Relaxed structures from a DFT study of Pd on Cd's site in CdTe (F-43m)

They can include metastable forms and reference structures, such as a clean host or a free molecule. Learned potentials proposed many of the starting structures, and made any amorphous part.

A periodic cell (Cd26PdTe27, charge +2), relaxed in r2SCAN+rVV10 with forces of up to 0.11 eV/Å left:
54
Lattice="9.7754 0 -9.7754 0 9.7754 -9.7754 9.7754 9.7754 0" pbc="T T T"
Te 11.37 11.156 -17.951
Te 18.02 18.119 -18.049
Te 14.671 14.662 -17.947
Cd 9.77 6.614 -16.323
Cd 9.79 12.966 -16.291
Te 14.666 11.447 -14.659
Te 11.384 14.661 -14.653
Te 17.939 14.663 -14.676
Te 14.658 17.887 -14.668
Te 11.412 8.13 -14.633
Te 8.144 11.379 -14.637
Cd 9.773 9.761 -13.003
Cd 13.015 13.061 -13.01
Cd 16.295 16.274 -13.026
Te 11.371 4.787 -11.379
Te 8.147 8.105 -11.402
Te 14.607 8.122 -11.432
Te 17.937 11.138 -11.395
Te 4.908 11.375 -11.406
Te 11.386 11.409 -11.407
Te 8.148 14.705 -11.404
Te 14.65 14.663 -11.378
Te 11.269 18.119 -11.311
Pd 9.765 0.095 -9.785
Cd 9.772 6.493 -9.78
Cd 3.216 6.617 -9.778
Cd 16.306 6.607 -9.793
Cd 6.544 9.761 -9.777
Cd 12.985 9.76 -9.795
Cd 3.254 12.964 -9.762
Cd 16.301 12.956 -9.787
Cd 9.759 13.057 -9.789
Te 8.173 4.786 -8.179
Te 11.393 8.103 -8.158
Te 8.141 11.409 -8.164
Te 14.615 11.378 -8.167
Te 11.369 14.708 -8.178
Te 4.91 8.133 -8.14
Cd 6.525 6.446 -6.562
Cd 9.755 9.76 -6.566
Cd 13.002 13.08 -6.551
Cd 6.488 0.055 -6.507
Cd 13.023 6.498 -6.529
Cd 3.318 9.755 -6.451
Cd 6.534 13.06 -6.539
Te 4.873 4.858 -4.903
Te 8.115 8.118 -4.95
Te 11.383 11.379 -4.938
Cd 3.263 0.053 -3.288
Cd 9.757 6.604 -3.256
Cd 6.447 9.723 -3.333
Cd 9.762 12.96 -3.256
Cd 6.521 3.298 -3.249
Cd 3.221 6.446 -3.243

A periodic cell (Cd26PdTe27, charge -2), relaxed in r2SCAN+rVV10:
54
Lattice="9.7754 0 -9.7754 0 9.7754 -9.7754 9.7754 9.7754 0" pbc="T T T"
Cd 12.972 12.982 -19.466
Cd 16.353 16.363 -19.444
Te 11.29 11.289 -18.04
Te 18.017 18.028 -17.992
Te 14.662 14.649 -17.931
Cd 9.865 12.981 -16.357
Cd 12.975 9.882 -16.35
Cd 16.275 13.052 -16.264
Cd 13.041 16.274 -16.285
Cd 19.465 16.352 -16.328
Cd 16.338 19.495 -16.326
Te 11.408 8.147 -14.686
Te 8.138 11.421 -14.678
Te 14.672 11.374 -14.653
Te 11.395 14.65 -14.665
Te 14.663 17.91 -14.662
Te 17.935 14.649 -14.644
Cd 9.782 9.797 -13.063
Cd 13.061 13.053 -13.052
Cd 6.519 6.515 -13.03
Cd 13.034 6.567 -13.01
Cd 19.478 12.981 -12.954
Cd 6.54 13.065 -13.013
Cd 9.882 16.364 -12.971
Cd 13 19.493 -12.984
Cd 16.378 9.896 -12.948
Te 11.42 4.874 -11.408
Te 8.151 8.155 -11.399
Te 14.706 8.152 -11.393
Te 4.877 11.42 -11.414
Te 11.41 11.409 -11.402
Te 14.68 14.648 -11.39
Te 8.155 14.705 -11.395
Te 18.066 11.29 -11.257
Te 11.334 18.027 -11.307
Cd 12.999 16.352 -9.858
Cd 9.778 6.5 -9.772
Pd 0.018 9.745 -9.756
Cd 6.49 9.798 -9.765
Cd 13.07 9.79 -9.77
Cd 16.369 12.981 -9.844
Cd 9.783 13.079 -9.768
Te 8.143 4.873 -8.131
Te 4.866 8.147 -8.141
Te 11.407 8.147 -8.143
Te 8.152 11.409 -8.137
Te 14.683 11.418 -8.129
Te 11.41 14.7 -8.139
Cd 3.256 3.286 -6.515
Cd 6.54 6.563 -6.514
Cd 9.783 9.789 -6.477
Te 4.894 4.91 -4.878
Te 11.421 11.417 -4.862
Te 8.157 8.151 -4.843

A periodic cell (Cd26PdTe27, charge -1, net moment 1 μB), relaxed in r2SCAN+rVV10:
54
Lattice="9.7754 0 -9.7754 0 9.7754 -9.7754 9.7754 9.7754 0" pbc="T T T"
Pd 9.778 9.777 -19.544
Cd 12.989 13.019 -19.478
Cd 16.337 16.327 -19.51
Te 11.322 11.323 -17.998
Te 18.065 17.954 -18.033
Te 14.67 14.672 -17.919
Cd 16.383 19.522 -16.359
Cd 12.994 9.862 -16.328
Cd 9.848 13.022 -16.332
Cd 16.284 13.052 -16.27
Cd 13.052 16.309 -16.277
Cd 19.535 16.319 -16.307
Te 11.417 8.152 -14.674
Te 8.159 11.413 -14.679
Te 14.669 11.393 -14.657
Te 11.411 14.672 -14.656
Te 17.924 14.674 -14.654
Te 14.668 17.967 -14.657
Cd 6.514 6.542 -13.034
Cd 13.037 6.553 -13.016
Cd 9.788 9.792 -13.045
Cd 16.346 9.86 -12.983
Cd 19.5 13.028 -12.979
Cd 13.059 13.053 -13.04
Cd 9.813 16.321 -12.995
Cd 12.964 19.522 -12.946
Te 11.417 4.884 -11.401
Te 8.152 8.157 -11.397
Te 14.694 8.15 -11.401
Te 4.869 11.411 -11.391
Te 11.416 11.408 -11.403
Te 8.145 14.652 -11.404
Te 14.67 14.676 -11.396
Te 18.014 11.33 -11.32
Te 11.28 17.958 -11.269
Cd 9.78 6.516 -9.771
Cd 6.505 9.792 -9.761
Cd 13.06 9.788 -9.771
Cd 16.352 13.023 -9.827
Cd 9.787 13.055 -9.764
Cd 13.008 16.326 -9.791
Te 8.149 4.884 -8.134
Te 4.873 8.153 -8.134
Te 11.408 8.15 -8.142
Te 8.148 11.407 -8.134
Te 14.697 11.406 -8.146
Te 11.426 14.649 -8.123
Cd 3.282 3.254 -6.495
Cd 6.531 6.552 -6.516
Cd 9.78 9.787 -6.489
Te 4.896 4.902 -4.878
Te 8.149 8.148 -4.86
Te 11.405 11.409 -4.856
Cd 6.516 3.26 -3.256

A periodic cell (Cd26PdTe27, charge +1, net moment 1 μB), relaxed in r2SCAN+rVV10:
54
Lattice="9.7754 0 -9.7754 0 9.7754 -9.7754 9.7754 9.7754 0" pbc="T T T"
Cd 13.014 13.002 -19.492
Te 18.047 18.029 -18.045
Te 11.365 11.242 -17.937
Te 14.67 14.686 -17.925
Cd 9.787 6.577 -16.307
Cd 9.822 13.009 -16.29
Cd 16.296 13.066 -16.292
Cd 13.06 9.791 -16.246
Te 14.662 11.442 -14.652
Te 17.927 14.683 -14.664
Te 14.659 17.95 -14.656
Te 11.427 8.122 -14.636
Te 8.169 11.387 -14.648
Te 11.4 14.686 -14.644
Cd 6.512 6.537 -13.025
Cd 9.795 9.763 -13.009
Cd 6.521 13.037 -13.021
Cd 19.508 12.996 -13.016
Cd 13.03 13.067 -13.014
Te 11.384 4.812 -11.384
Te 8.149 8.133 -11.39
Te 14.641 8.117 -11.425
Te 17.946 11.222 -11.379
Te 4.887 11.39 -11.375
Te 11.405 11.409 -11.4
Te 8.145 14.662 -11.402
Te 14.652 14.687 -11.379
Te 11.26 18.033 -11.279
Pd 9.769 0.075 -9.768
Cd 9.773 6.498 -9.773
Cd 16.321 6.573 -9.783
Cd 6.527 9.767 -9.751
Cd 13.018 9.759 -9.791
Cd 9.773 13.044 -9.771
Cd 16.312 12.996 -9.809
Cd 3.221 6.586 -9.75
Te 8.16 4.817 -8.156
Te 11.391 8.13 -8.152
Te 14.653 11.383 -8.166
Te 4.898 8.131 -8.117
Te 8.139 11.412 -8.141
Te 11.398 14.664 -8.141
Cd 6.55 0.044 -6.539
Cd 6.524 6.467 -6.532
Cd 13.033 6.54 -6.511
Cd 9.749 9.762 -6.532
Cd 13.028 13.038 -6.52
Te 4.886 4.847 -4.886
Te 8.118 8.117 -4.91
Te 11.377 11.385 -4.899
Cd 6.477 9.768 -3.296
Cd 3.222 0.047 -3.222
Cd 3.244 6.46 -3.239
Cd 9.762 6.573 -3.233

A periodic cell (Cd26PdTe27, charge +1, net moment 3 μB), relaxed in r2SCAN+rVV10:
54
Lattice="9.7754 0 -9.7754 0 9.7754 -9.7754 9.7754 9.7754 0" pbc="T T T"
Te 11.286 11.286 -18.038
Te 17.976 18.006 -17.97
Te 14.651 14.658 -17.928
Cd 9.786 6.549 -16.288
Cd 13.022 9.789 -16.301
Cd 9.773 13.016 -16.299
Cd 16.294 13.055 -16.293
Te 11.413 8.147 -14.654
Te 14.663 11.411 -14.663
Te 11.404 14.659 -14.671
Te 17.925 14.659 -14.653
Te 14.665 17.92 -14.663
Te 8.159 11.398 -14.64
Cd 6.524 6.534 -13.025
Cd 9.789 9.774 -13.009
Cd 16.306 9.786 -13.023
Cd 13.036 13.053 -13.028
Te 11.401 4.87 -11.404
Te 8.151 8.139 -11.396
Te 14.658 8.145 -11.411
Te 4.903 11.397 -11.395
Te 11.408 11.411 -11.404
Te 8.158 14.679 -11.395
Te 14.675 14.659 -11.396
Te 11.355 18.007 -11.352
Te 18.033 11.293 -11.293
Cd 6.534 3.239 -9.763
Cd 3.256 6.547 -9.764
Cd 9.776 6.514 -9.774
Cd 16.299 6.548 -9.78
Cd 6.533 9.774 -9.764
Cd 13.017 9.772 -9.784
Cd 9.775 13.035 -9.774
Pd 9.772 19.477 -9.778
Te 11.398 8.137 -8.153
Te 14.645 11.395 -8.156
Te 11.391 14.677 -8.156
Te 8.149 4.87 -8.146
Te 4.892 8.146 -8.138
Te 8.14 11.412 -8.146
Cd 6.516 0.054 -6.506
Cd 3.247 3.281 -6.53
Cd 6.511 6.502 -6.511
Cd 13.032 6.535 -6.521
Cd 9.76 9.771 -6.54
Te 4.885 4.865 -4.888
Te 8.137 8.143 -4.896
Te 11.39 11.394 -4.913
Cd 3.263 0.053 -3.267
Cd 3.266 6.504 -3.26
Cd 9.772 6.549 -3.257
Cd 0.01 3.239 -3.248
Cd 6.528 3.284 -3.243
Cd 3.242 3.239 -0.005

A periodic cell (Cd63PdTe64, net moment 2 μB), relaxed in r2SCAN+rVV10:
128
Lattice="-13.0339 0 13.0339 0 13.0339 13.0339 -13.0339 13.0339 0" pbc="T T T"
Cd -3.212 0.007 3.215
Cd -3.238 6.47 3.236
Cd -13.04 9.849 3.211
Cd -6.505 9.748 3.257
Cd -9.723 13.024 3.316
Te -4.886 4.875 4.884
Te -8.146 8.132 4.888
Te -11.392 11.391 4.91
Te -14.653 14.66 4.893
Cd -6.521 6.498 6.515
Cd -9.776 9.747 6.532
Cd -3.263 9.743 6.5
Cd -16.29 9.78 6.512
Cd -13.027 13.028 6.523
Cd -6.516 13.016 6.518
Cd -16.288 16.29 6.521
Cd -9.775 16.305 6.531
Te -8.151 4.873 8.149
Te -4.892 8.127 8.143
Te -8.149 11.39 8.148
Te -17.921 14.658 8.15
Te -11.407 8.119 8.162
Te -14.66 11.399 8.153
Te -11.401 14.664 8.153
Te -14.659 17.923 8.15
Cd -3.312 13.014 9.721
Cd -9.822 0.007 9.819
Cd -9.798 6.469 9.797
Cd -6.533 9.744 9.773
Cd -19.56 9.78 9.78
Cd -13.035 9.762 9.78
Cd -16.291 13.03 9.78
Cd -9.775 13.026 9.777
Cd -19.551 16.289 9.783
Cd -13.031 16.293 9.781
Cd -6.525 16.302 9.778
Cd -16.288 19.554 9.783
Te -11.42 4.822 11.422
Te -14.659 8.128 11.411
Te -8.16 8.118 11.407
Te -17.919 11.398 11.411
Te -11.405 11.394 11.405
Te -4.906 11.385 11.391
Te -21.18 14.658 11.415
Te -14.661 14.661 11.408
Te -8.148 14.661 11.403
Te -17.921 17.922 11.41
Te -11.406 17.93 11.407
Te -14.662 21.195 11.404
Pd -13.034 0.156 13.035
Cd -13.034 6.485 13.034
Cd -22.864 9.85 13.03
Cd -16.29 9.762 13.034
Cd -9.778 9.762 13.034
Cd -3.208 9.844 13.038
Cd -19.551 13.025 13.042
Cd -13.034 13.026 13.034
Cd -6.518 13.023 13.025
Cd -16.29 16.292 13.038
Cd -9.779 16.291 13.03
Cd -19.542 19.556 13.045
Cd -13.036 19.565 13.034
Cd -22.84 16.228 13.083
Te -14.53 24.581 14.529
Te -14.645 4.822 14.648
Te -17.892 21.216 14.645
Te -17.909 8.119 14.662
Te -11.408 8.128 14.659
Te -21.166 11.391 14.678
Te -14.664 11.394 14.664
Te -8.149 11.396 14.659
Te -24.436 14.512 14.67
Te -17.92 14.661 14.665
Te -11.407 14.66 14.661
Te -4.891 14.656 14.654
Te -21.188 17.912 14.66
Te -14.663 17.93 14.661
Te -8.15 17.922 14.658
Te -11.41 21.198 14.662
Cd -13.034 9.762 16.289
Cd -6.507 9.781 16.29
Cd -16.294 13.027 16.291
Cd -9.778 13.029 16.288
Cd -26.019 16.232 16.268
Cd -19.54 16.304 16.292
Cd -13.038 16.293 16.287
Cd -6.52 16.289 16.286
Cd -22.804 19.548 16.297
Cd -16.284 19.575 16.286
Cd -9.785 19.556 16.284
Te -14.661 8.118 17.907
Te -17.92 11.39 17.918
Te -11.408 11.397 17.916
Te -21.154 14.688 17.949
Te -14.668 14.663 17.916
Te -8.149 14.656 17.919
Te -24.44 17.914 17.918
Te -17.914 17.945 17.916
Te -11.411 17.923 17.918
Te -21.179 21.191 17.922
Te -14.644 21.216 17.897
Te -17.896 24.456 17.898
Cd -13.045 13.024 19.545
Cd -16.291 16.302 19.542
Cd -9.783 16.289 19.547
Cd -13.044 19.555 19.544
Cd -9.778 9.781 19.558
Cd -26.059 19.556 19.561
Cd -19.55 19.561 19.553
Cd -19.551 26.064 19.551
Te -14.678 11.387 21.158
Te -17.945 14.683 21.157
Te -11.416 14.656 21.174
Te -21.186 17.945 21.191
Te -14.657 17.91 21.189
Te -24.457 21.216 21.208
Te -17.921 21.189 21.184
Te -21.204 24.456 21.205
Cd -13.077 16.226 22.839
Cd -16.295 19.544 22.808
Cd -22.817 19.576 22.82
Cd -13.032 9.845 22.855
Te -14.666 14.506 24.43
Te -17.911 17.908 24.447
Te -21.21 21.218 24.462
Te -24.578 24.583 24.569
Cd -16.258 16.223 26.025
Cd -19.559 19.555 26.058

A periodic cell (Cd63PdTe64, charge -2), relaxed in r2SCAN+rVV10:
128
Lattice="-13.0339 0 13.0339 0 13.0339 13.0339 -13.0339 13.0339 0" pbc="T T T"
Te -4.889 4.894 4.889
Te -8.148 8.155 4.885
Te -11.406 11.404 4.853
Te -14.668 14.668 4.854
Cd -6.518 -0.001 6.517
Cd -6.517 6.531 6.517
Cd -9.792 9.8 6.497
Cd -13.037 13.037 6.468
Cd -16.275 16.284 6.498
Te -8.145 4.894 8.145
Te -11.397 8.149 8.144
Te -4.884 8.154 8.15
Te -14.659 11.409 8.137
Te -8.144 11.402 8.147
Te -17.922 14.675 8.145
Te -11.411 14.658 8.138
Te -14.669 17.927 8.149
Cd -9.789 6.505 9.791
Cd -13.04 9.77 9.768
Cd -6.492 9.802 9.797
Cd -16.3 13.029 9.767
Cd -9.771 13.041 9.77
Cd -19.567 16.286 9.79
Cd -13.029 16.3 9.77
Cd -16.271 19.581 9.797
Te -11.399 4.86 11.401
Te -14.658 8.137 11.409
Te -8.141 8.15 11.398
Te -17.931 11.409 11.408
Te -11.404 11.402 11.403
Te -4.847 11.408 11.41
Te -21.209 14.669 11.398
Te -14.665 14.664 11.401
Te -8.138 14.659 11.412
Te -17.918 17.926 11.399
Te -11.41 17.93 11.411
Te -14.66 21.223 11.409
Cd -13.034 6.47 13.034
Cd -16.299 9.77 13.028
Cd -9.769 9.77 13.04
Cd -19.599 13.037 13.031
Cd -13.034 13.034 13.034
Cd -6.47 13.037 13.037
Cd -16.297 16.299 13.039
Cd -9.77 16.299 13.03
Cd -19.555 19.548 13.042
Cd -13.032 19.6 13.036
Pd -13.025 26.037 13.043
Cd -22.877 16.226 13.115
Cd -16.235 22.869 13.128
Te -24.548 14.543 14.549
Te -14.56 24.539 14.566
Te -14.667 4.858 14.668
Te -17.922 8.148 14.672
Te -11.409 8.138 14.659
Te -21.213 11.404 14.663
Te -14.665 11.402 14.664
Te -8.137 11.41 14.66
Te -17.93 14.658 14.657
Te -11.401 14.663 14.667
Te -4.857 14.669 14.67
Te -21.185 17.912 14.656
Te -14.657 17.93 14.658
Te -8.149 17.926 14.671
Te -17.923 21.176 14.663
Te -11.405 21.222 14.664
Cd -22.873 13.119 16.228
Cd -25.983 16.225 16.222
Cd -13.123 22.866 16.24
Cd -16.237 25.986 16.236
Cd -16.275 6.503 16.279
Cd -19.569 9.8 16.275
Cd -13.028 9.77 16.299
Cd -16.297 13.041 16.297
Cd -9.768 13.029 16.301
Cd -19.563 16.293 16.294
Cd -13.037 16.299 16.299
Cd -6.499 16.284 16.277
Cd -22.808 19.535 16.292
Cd -16.297 19.555 16.297
Cd -9.795 19.579 16.274
Cd -19.543 22.805 16.297
Te -14.669 8.15 17.927
Te -17.92 11.401 17.923
Te -11.408 11.409 17.931
Te -21.183 14.655 17.919
Te -14.656 14.658 17.93
Te -8.146 14.676 17.923
Te -24.445 17.912 17.915
Te -17.922 17.913 17.924
Te -11.397 17.926 17.92
Te -21.182 21.173 17.919
Te -14.663 21.174 17.925
Te -17.922 24.441 17.923
Cd -22.808 16.293 19.538
Cd -26.058 19.549 19.547
Cd -16.297 22.805 19.544
Cd -16.27 9.802 19.577
Cd -19.548 13.046 19.553
Cd -13.03 13.037 19.599
Cd -16.293 16.293 19.565
Cd -9.792 16.283 19.57
Cd -19.551 19.547 19.551
Cd -13.041 19.547 19.557
Cd -22.804 22.804 19.559
Te -14.658 11.409 21.222
Te -17.914 14.656 21.188
Te -11.399 14.669 21.214
Te -21.178 17.913 21.179
Te -14.655 17.911 21.189
Te -24.439 21.177 21.18
Te -17.919 21.172 21.183
Te -21.179 24.441 21.18
Cd -19.537 16.294 22.809
Cd -16.293 19.534 22.81
Cd -22.804 19.555 22.805
Cd -19.558 22.804 22.805
Cd -16.218 13.129 22.884
Cd -13.116 16.224 22.884
Cd -25.974 22.87 22.868
Cd -22.864 25.986 22.867
Te -17.913 17.911 24.448
Te -21.178 21.175 24.44
Te -24.535 24.541 24.544
Te -14.536 14.541 24.567
Cd -16.221 16.223 25.987
Cd -22.861 22.866 25.98
Cd -19.545 19.547 26.062

A periodic cell (Cd63PdTe64, charge -1, net moment 1 μB), relaxed in r2SCAN+rVV10:
128
Lattice="-13.0339 0 13.0339 0 13.0339 13.0339 -13.0339 13.0339 0" pbc="T T T"
Cd -9.767 6.502 3.265
Te -4.884 4.879 4.887
Te -8.142 8.143 4.892
Te -11.395 11.405 4.87
Te -14.648 14.664 4.851
Cd -13.034 6.521 6.514
Cd -6.514 6.51 6.519
Cd -9.78 9.786 6.507
Cd -13.031 13.034 6.486
Cd -16.282 16.267 6.496
Cd -13.032 19.555 6.522
Te -8.146 4.879 8.15
Te -11.398 8.147 8.146
Te -4.886 8.141 8.147
Te -14.658 11.409 8.139
Te -8.143 11.4 8.148
Te -17.927 14.657 8.143
Te -11.405 14.658 8.139
Te -14.666 17.908 8.137
Cd -9.78 6.508 9.784
Cd -13.036 9.774 9.772
Cd -6.499 9.787 9.785
Cd -16.296 13.029 9.772
Cd -9.77 13.037 9.773
Cd -19.574 16.266 9.788
Cd -13.031 16.289 9.772
Cd -16.294 19.538 9.774
Te -11.403 4.875 11.405
Te -14.662 8.145 11.407
Te -8.141 8.149 11.401
Te -17.93 11.409 11.41
Te -11.4 11.402 11.404
Te -4.86 11.406 11.4
Te -21.222 14.66 11.42
Te -14.663 14.657 11.405
Te -8.136 14.658 11.408
Te -17.931 17.908 11.402
Te -11.402 17.916 11.407
Te -14.671 21.161 11.396
Pd -13.032 0.014 13.03
Cd -19.552 6.521 13.032
Cd -13.034 6.497 13.035
Cd -16.297 9.774 13.033
Cd -9.769 9.774 13.039
Cd -19.583 13.033 13.037
Cd -13.032 13.03 13.036
Cd -6.483 13.033 13.032
Cd -16.296 16.289 13.037
Cd -9.768 16.289 13.034
Cd -19.546 19.555 13.037
Cd -13.031 19.56 13.037
Cd -9.817 22.832 13.014
Cd -22.866 16.262 13.104
Cd -16.245 22.835 13.056
Te -14.501 24.471 14.519
Te -24.521 14.585 14.604
Te -4.843 14.658 14.649
Te -14.663 4.875 14.666
Te -17.924 8.148 14.67
Te -11.404 8.145 14.663
Te -21.203 11.406 14.67
Te -14.664 11.402 14.668
Te -8.136 11.41 14.661
Te -17.93 14.657 14.663
Te -11.4 14.659 14.667
Te -21.182 17.926 14.662
Te -14.661 17.916 14.666
Te -8.132 17.907 14.668
Te -17.909 21.192 14.659
Te -11.391 21.16 14.677
Cd -16.179 26.017 16.187
Cd -16.285 6.508 16.285
Cd -19.564 9.787 16.285
Cd -13.03 9.773 16.299
Cd -16.296 13.036 16.298
Cd -9.769 13.029 16.299
Cd -22.851 13.1 16.254
Cd -25.999 16.275 16.251
Cd -19.558 16.295 16.295
Cd -13.034 16.288 16.299
Cd -6.488 16.265 16.281
Cd -22.801 19.557 16.299
Cd -16.292 19.554 16.294
Cd -19.534 22.821 16.297
Cd -13.048 22.828 16.259
Te -14.668 8.146 17.925
Te -17.922 11.399 17.924
Te -11.407 11.409 17.931
Te -21.18 14.662 17.923
Te -14.661 14.658 17.931
Te -8.137 14.658 17.927
Te -24.433 17.934 17.928
Te -17.922 17.923 17.923
Te -11.4 17.908 17.934
Te -21.175 21.198 17.927
Te -14.658 21.189 17.915
Te -17.881 24.47 17.885
Cd -22.805 16.297 19.547
Cd -16.295 22.82 19.538
Cd -16.284 9.786 19.564
Cd -19.551 13.039 19.551
Cd -13.035 13.033 19.584
Cd -16.294 16.295 19.558
Cd -9.783 16.266 19.574
Cd -19.551 19.557 19.552
Cd -22.805 22.82 19.568
Cd -19.55 26.046 19.552
Te -14.668 11.403 21.202
Te -17.922 14.662 21.18
Te -11.416 14.661 21.22
Te -21.178 17.925 21.183
Te -14.664 17.931 21.179
Te -24.44 21.185 21.187
Te -17.926 21.198 21.177
Te -21.216 24.47 21.219
Cd -16.249 13.1 22.847
Cd -19.542 16.296 22.809
Cd -22.807 19.555 22.811
Cd -16.299 19.557 22.805
Cd -26.045 22.826 22.844
Cd -19.567 22.819 22.809
Cd -13.099 16.27 22.857
Cd -22.919 26.015 22.919
Te -17.92 17.927 24.439
Te -21.188 21.188 24.446
Te -14.592 14.588 24.508
Te -24.592 24.459 24.584
Cd -16.238 16.267 26.002

A periodic cell (Cd63PdTe64, charge +1, net moment 3 μB), relaxed in r2SCAN+rVV10:
128
Lattice="-13.0339 0 13.0339 0 13.0339 13.0339 -13.0339 13.0339 0" pbc="T T T"
Cd -3.232 3.23 0.011
Cd -6.514 6.514 0.001
Cd -0.008 3.231 3.237
Cd -13.03 9.803 3.249
Cd -9.796 13.033 3.239
Cd -3.25 0.028 3.253
Cd -6.525 3.268 3.26
Cd -9.78 6.525 3.255
Cd -3.263 6.516 3.265
Cd -6.516 9.768 3.262
Te -4.889 4.883 4.889
Te -8.148 8.142 4.887
Te -11.404 11.413 4.892
Te -14.657 14.663 4.899
Cd -6.516 0.01 6.517
Cd -9.774 3.268 6.507
Cd -3.261 3.269 6.527
Cd -13.035 6.514 6.52
Cd -6.518 6.514 6.516
Cd 0.001 6.514 6.515
Cd -16.291 9.779 6.522
Cd -9.771 9.77 6.52
Cd -3.265 9.77 6.513
Cd -13.029 13.033 6.537
Cd -6.517 13.031 6.517
Cd -9.775 16.293 6.521
Te -8.146 4.883 8.144
Te -11.407 8.141 8.146
Te -4.888 8.142 8.146
Te -8.144 11.405 8.147
Te -17.92 14.663 8.149
Te -14.663 11.401 8.152
Te -11.402 14.668 8.152
Te -14.659 17.926 8.15
Cd -9.782 0.028 9.78
Cd -13.024 3.23 9.797
Cd -6.509 3.269 9.774
Cd -16.289 6.512 9.779
Cd -9.77 6.516 9.77
Cd -3.255 6.527 9.779
Cd -19.547 9.779 9.777
Cd -13.032 9.772 9.78
Cd -6.518 9.769 9.772
Cd -16.288 13.036 9.78
Cd -9.777 13.03 9.777
Cd -3.237 13.033 9.796
Cd -13.034 16.295 9.782
Cd -6.516 16.291 9.779
Cd -9.777 19.555 9.778
Te -11.407 4.884 11.405
Te -14.663 8.14 11.405
Te -8.145 8.141 11.408
Te -17.916 11.401 11.405
Te -11.405 11.401 11.406
Te -4.89 11.412 11.405
Te -21.172 14.661 11.411
Te -14.661 14.664 11.407
Te -8.151 14.666 11.402
Te -17.918 17.926 11.408
Te -11.404 17.93 11.406
Te -14.655 21.197 11.411
Cd -9.801 3.231 13.025
Cd -13.034 6.519 13.034
Cd -6.519 6.514 13.035
Cd -22.823 9.803 13.041
Cd -16.289 9.772 13.035
Cd -9.778 9.772 13.033
Cd -3.246 9.802 13.03
Cd -19.534 13.032 13.037
Cd -13.034 13.032 13.034
Cd -6.534 13.032 13.03
Cd -16.289 16.293 13.034
Cd -9.78 16.294 13.033
Cd -13.034 19.55 13.034
Pd -13.034 26.034 13.035
Te -24.542 14.552 14.561
Te -14.583 24.535 14.585
Te -14.661 4.884 14.663
Te -17.921 8.141 14.662
Te -11.404 8.14 14.663
Te -21.177 11.413 14.664
Te -14.662 11.4 14.663
Te -8.151 11.401 14.664
Te -17.917 14.666 14.666
Te -11.407 14.665 14.661
Te -4.896 14.661 14.658
Te -21.199 17.9 14.655
Te -14.664 17.928 14.662
Te -8.15 17.927 14.66
Te -17.911 21.195 14.66
Te -11.413 21.197 14.658
Cd -9.777 6.513 16.29
Cd -13.035 9.772 16.288
Cd -6.52 9.779 16.292
Cd -16.29 13.03 16.29
Cd -9.78 13.037 16.287
Cd -19.549 16.292 16.291
Cd -13.035 16.294 16.286
Cd -16.29 19.555 16.29
Te -14.66 8.142 17.923
Te -17.924 11.405 17.92
Te -11.404 11.401 17.916
Te -21.193 14.659 17.91
Te -14.666 14.668 17.916
Te -8.148 14.662 17.919
Te -24.445 17.9 17.905
Te -17.921 17.924 17.919
Te -11.409 17.926 17.918
Te -21.18 21.174 17.921
Te -14.66 21.194 17.913
Te -17.909 24.445 17.911
Cd -9.775 9.78 19.545
Cd -13.039 13.032 19.53
Cd -16.292 16.293 19.548
Cd -19.549 19.55 19.552
Te -14.664 11.412 21.175
Te -17.908 14.659 21.193
Te -11.411 14.661 21.169
Te -21.178 17.924 21.183
Te -14.656 17.899 21.198
Te -24.441 21.195 21.189
Te -17.919 21.176 21.184
Te -21.191 24.443 21.191
Cd -13.038 9.804 22.82
Te -17.901 17.899 24.449
Te -21.19 21.195 24.445
Te -14.558 14.554 24.542
Te -24.518 24.536 24.519

A periodic cell (Cd26PdTe27, net moment 2 μB), relaxed in r2SCAN+rVV10:
54
Lattice="9.7754 0 -9.7754 0 9.7754 -9.7754 9.7754 9.7754 0" pbc="T T T"
Cd 12.991 12.985 -19.509
Cd 16.352 16.358 -19.519
Te 14.663 14.679 -17.951
Te 18.049 18.042 -18.014
Te 11.367 11.246 -17.941
Cd 9.779 6.567 -16.319
Cd 6.555 9.777 -16.312
Cd 13.046 9.759 -16.26
Cd 9.803 12.987 -16.314
Cd 16.297 13.077 -16.308
Te 14.65 11.44 -14.675
Te 11.38 14.682 -14.66
Te 17.926 14.688 -14.68
Te 14.652 17.937 -14.665
Te 11.42 8.107 -14.632
Te 8.153 11.39 -14.647
Cd 9.787 9.764 -13.024
Cd 6.53 13.045 -13.01
Cd 19.503 13.007 -13.033
Cd 13.015 13.071 -13.018
Cd 16.282 16.301 -13.041
Te 11.381 4.825 -11.4
Te 8.143 8.128 -11.406
Te 14.665 8.127 -11.406
Te 17.937 11.257 -11.419
Te 4.882 11.396 -11.396
Te 11.404 11.401 -11.396
Te 8.157 14.673 -11.388
Te 14.646 14.684 -11.386
Te 11.276 18.055 -11.292
Pd 9.745 0.121 -9.787
Cd 9.78 6.507 -9.783
Cd 3.199 6.582 -9.78
Cd 6.522 9.776 -9.771
Cd 13.046 9.78 -9.774
Cd 16.325 12.993 -9.835
Cd 9.785 13.051 -9.763
Te 8.161 4.829 -8.174
Te 11.403 8.139 -8.156
Te 14.679 11.401 -8.15
Te 4.894 8.124 -8.142
Te 8.143 11.411 -8.146
Te 11.407 14.668 -8.136
Cd 3.276 3.269 -6.518
Cd 6.542 6.48 -6.546
Cd 13.036 6.522 -6.521
Cd 9.779 9.787 -6.526
Te 4.902 4.87 -4.883
Te 8.141 8.131 -4.912
Te 11.399 11.411 -4.898
Cd 6.481 9.772 -3.31
Cd 3.215 0.017 -3.231
Cd 3.26 6.468 -3.222
Cd 9.78 6.579 -3.218
